Computed values

Cu2Bi2O2SSe in P4mm | HSE06+D3(BJ) | calculated band gap E_g 1.3 eV [lab value: BiCuOS0.5Se0.5 (alloy, P4/nmm): band gap 0.89 eV (infrared diffuse reflectance)]
CsK4H5 in C2/m, (100) surface, 11.7 Å film | PBEsol | calculated band gap E_g 2.5 eV
ZrGe in Cmcm, (010) surface, 15.1 Å film | GAM | calculated band gap E_g 0.0 eV [lab value: bulk ZrGe (Pnma): band gap 0 eV (metallic, no gap)]
Mg₄IrCu in P4/mmm | HSE06 | calculated band gap E_g 0.0 eV
SrInGaS₄ in I222 | HSE06 | calculated band gap E_g 3.8 eV
TaNbGe in Pnma, (001) surface, 4.2 Å film | PBEsol | calculated band gap E_g 0.0 eV
Nb₃MoWAl in Cm | HSE12s | calculated band gap E_g 0.0 eV
Hf₄C₂AsTe in P6̄m2, (112̄0) surface, 8.6 Å film | PBEsol | calculated band gap E_g 0.0 eV
ordered Ba₀.₅Sr₀.₅Ge in Pmc2₁ | r2SCAN+D3(BJ)-ATM | calculated band gap E_g 0.0 eV
Cs₂AgCl₇ in I4/mmm, (010) surface, 11.3 Å film | HSE06 | calculated band gap E_g 1.8 eV
Cs₃KH₄S₂Se₂ in P1 | HSE06 | calculated band gap E_g 3.9 eV
Sc₃Ta₂NbC₆, (010) surface slab, about 14 Å thick ({11-20} on the underlying hexagonal axes), with Y for the outermost Sc | HSE06 | calculated band gap E_g 0.0 eV
NaAlI₄ in I4̄, (100) surface, 10.7 Å film | HISS+SOC | calculated band gap E_g 5.1 eV
Ag4Zn5 in I4/mmm | HSE06 | calculated band gap E_g 0.0 eV
Ti2HgBr4 in C2/m | HSE06 | calculated band gap E_g 0.8 eV
KRb₃Na₂Ir₂Br₁₂ in Cm | HSE06 | calculated band gap E_g 3.2 eV